Task: estimate the DFT (PBEsol) result for ordered Hf0.25Zr0.25Ti0.5O2 (#6) (uniaxial [001] strain of -2%).
Answer: lattice parameter along the a axis 6.302 Å, b-axis lattice constant 3.907 Å, unit-cell edge length c 9.073 Å, mass per unit volume 3.668 g/cm³, mean nearest-neighbour distance 1.883 Å and shortest Zr–neighbor distance in the first coordination shell 1.963 Å

Q: What does PBE+D3(BJ) give for MgSn3O4 (#8) (uniaxial [001] strain of +2.4%) (remark: doubtful)?
A: The lattice parameter along the a axis is 5.176 Å.

Q: What does DFT (PBE) give for ordered Sn0.5Si4.5C (#143) (biaxial ε∥ = +1%, (0001) plane)?
A: The lattice parameter along the a axis is 6.391 Å, the unit-cell edge length c is 6.031 Å, the mass per unit volume is 3.078 g/cm³, the mean nearest-neighbour distance is 2.030 Å, the shortest Si–neighbor distance in the first coordination shell is 1.917 Å and the d_max from Si to its first coordination shell is 2.418 Å.

Task: estimate the DFT (PBE) result for RhPtPb4 (Cmme) (+1% uniaxial strain along [100]).
Answer: lattice parameter along the a axis 5.958 Å, b-axis lattice constant 9.784 Å, unit-cell edge length c 9.792 Å, mass per unit volume 13.11 g/cm³, mean nearest-neighbour distance 2.956 Å and shortest Pt–neighbor distance in the first coordination shell 2.979 Å

Task: estimate the DFT (PBE) result for Ni9Tl5B4 (#191).
Answer: lattice parameter along the a axis 5.393 Å and unit-cell edge length c 9.952 Å

Task: estimate the r2SCAN meta-GGA result for alpha-Ga2O3 (#167) (biaxial ε∥ = +1.2%, (0001) plane).
Answer: lattice parameter along the a axis 5.046 Å, unit-cell edge length c 13.32 Å, mass per unit volume 6.357 g/cm³, mean nearest-neighbour distance 1.938 Å, shortest Ga–neighbor distance in the first coordination shell 1.938 Å and d_max from Ga to its first coordination shell 2.084 Å
As measured, unstrained Ga2O3 (corundum, R-3c) has a = 4.982, c = 13.439 Å and a density of 6.44 g/cm³ (calculated from unit cell).

Task: estimate the DFT (PBE) result for Sc5InN6 (#65) (biaxial ε∥ = -0.75%, (100) plane).
Answer: lattice parameter along the a axis 4.574 Å, b-axis lattice constant 13.57 Å, unit-cell edge length c 4.517 Å, mass per unit volume 5.019 g/cm³, mean nearest-neighbour distance 2.229 Å and shortest In–neighbor distance in the first coordination shell 2.258 Å

Q: What does DFT (PBE) give for ordered In0.5Al0.5N (#26) (biaxial ε∥ = +1.6%, (001) plane)?
A: The lattice parameter along the a axis is 3.375 Å, the b-axis lattice constant is 5.909 Å, the unit-cell edge length c is 5.373 Å, the mass per unit volume is 5.263 g/cm³, the mean nearest-neighbour distance is 1.986 Å and the shortest Al–neighbor distance in the first coordination shell is 1.904 Å.

Q: What does DFT (PBEsol) give for VNbO4 (#65)?
A: The lattice parameter along the a axis is 6.569 Å, the b-axis lattice constant is 6.661 Å, the unit-cell edge length c is 2.954 Å, the mass per unit volume is 5.341 g/cm³, the mean nearest-neighbour distance is 1.971 Å and the shortest Nb–neighbor distance in the first coordination shell is 1.993 Å.

Task: estimate the rVV10 result for PbBr2 (#166) (R-3m starting geometry (form 1)).
Answer: lattice parameter along the a axis 4.472 Å, unit-cell edge length c 18.55 Å, mass per unit volume 5.691 g/cm³, mean nearest-neighbour distance 3.083 Å and minimum nearest-neighbour distance for Pb 3.083 Å
Experiment gives PbBr2 (orthorhombic, Pnma) a density of 6.69 g/cm³ (298 K).

Task: estimate the DFT (PBEsol) result for Ni3Zn3GaSb (#38) (biaxial ε∥ = -2.4%, (001) plane).
Answer: lattice parameter along the a axis 4.124 Å, b-axis lattice constant 5.287 Å, unit-cell edge length c 9.817 Å, mass per unit volume 8.747 g/cm³, mean nearest-neighbour distance 2.487 Å and shortest Ga–neighbor distance in the first coordination shell 2.458 Å

Q: What does DFT-LDA give for CoCdSb2S2 (#6) (biaxial ε∥ = -2%, (001) plane)?
A: The lattice parameter along the a axis is 5.058 Å, the b-axis lattice constant is 3.645 Å, the unit-cell edge length c is 6.309 Å, the mass per unit volume is 6.840 g/cm³, the mean nearest-neighbour distance is 2.383 Å and the shortest Cd–neighbor distance in the first coordination shell is 2.547 Å.

Q: What does DFT (PBE) give for C2Si (P3m1) (-2.4% biaxial strain in the (0001) plane)?
A: The lattice parameter along the a axis is 2.871 Å, the unit-cell edge length c is 7.249 Å, the mass per unit volume is 3.345 g/cm³, the mean nearest-neighbour distance is 1.705 Å, the shortest Si–neighbor distance in the first coordination shell is 1.800 Å and the d_max from Si to its first coordination shell is 1.895 Å.

Task: estimate the DFT (PBEsol) result for ordered Hf0.25Zr0.75N (#164) (pressure: 4 GPa).
Answer: lattice parameter along the a axis 3.138 Å, unit-cell edge length c 21.61 Å, mass per unit volume 9.159 g/cm³, mean nearest-neighbour distance 2.255 Å, shortest Hf–neighbor distance in the first coordination shell 2.242 Å and d_max from Hf to its first coordination shell 2.243 Å

Q: What does DFT (PBEsol) give for delta-TaNi3 (uniaxial [001] strain of -1.2%)?
A: The lattice parameter along the a axis is 4.209 Å, the b-axis lattice constant is 5.066 Å, the unit-cell edge length c is 4.439 Å, the mass per unit volume is 12.53 g/cm³, the mean nearest-neighbour distance is 2.487 Å and the shortest Ni–neighbor distance in the first coordination shell is 2.474 Å.
Measurements on TaNi3 (Pmmn) find a = 4.25, b = 5.114, c = 4.542 Å (diffraction, on the paper's own axes).

Q: What does DFT-LDA give for ordered Ga0.25Al0.75N (#156) (uniaxial [0001] strain of -0.8%)?
A: The lattice parameter along the a axis is 3.115 Å, the unit-cell edge length c is 9.932 Å, the mass per unit volume is 4.113 g/cm³, the mean nearest-neighbour distance is 1.886 Å, the shortest Al–neighbor distance in the first coordination shell is 1.882 Å and the d_max from Al to its first coordination shell is 1.887 Å.